With PET-MAD-S 1.6 (machine-learned potential), we obtain for β-Si$_{3}$N$_{4}$ an energy of formation of -1.30 eV per atom. In experiments on it, the formation enthalpy is -828 kJ/mol (powder, 298.15 K, fluorine combustion calorimetry).

With rev-vdW-DF2, we obtain for a neutral Se vacancy (site 2 of 4) in PbCdSe$_{2}$ (#156) (supercell of 32 atoms) a mean outward shift of the defect site's first shell of neighbours of -0.536 Å and a largest shift of a host atom of 0.547 Å.

Calculations on an O dopant on a N site in rock-salt ZrN (#225) (1 of 16 replaced) with r2SCAN yield a lattice constant a of 4.590 Å, a mean distance from the doped site to its 6 nearest neighbours of 2.390 Å and a change in volume per atom of 0.169 %.

With PBEsol, we obtain for LaMn$_{2}$Ge$_{2}$ (101) (#139) (film thickness 11.4 Å) a density of states within about 0.2 eV of the Fermi level of 0.805 states/eV per atom, a spin polarisation near the Fermi level of -23.26 % and a largest spin moment on one atom of 3.214 μB.

Calculations on a (001)-oriented film of Li$_{4}$NH (thickness ≈ 10 Å, Na substituted for the outermost Li) with PBEsol yield a density of states within about 0.2 eV of the Fermi level of 0.325 states/eV per atom.

Calculations on ordered Ta$_{0.2}$Nb$_{0.8}$N (#187) with PBE (remark: doubtful: it includes the strain energy of another functional's geometry) yield an energy of formation of -1.16 eV per atom.

With HSE06@PBE, we obtain for an isolated sheet of HfSSe (#156) (thickness of 2 layers) an ionization potential of 6.17 eV.

Calculations on a F dopant on an O site (4-fold site) in Sc$_{3}$PO$_{7}$ (#160) (3.57% F doping) with PBEsol yield a lattice constant a of 8.319 Å, a lattice constant c of 7.233 Å, a mean distance from the doped site to its nearest neighbour of 1.695 Å and a change in volume per atom of 1.159 %.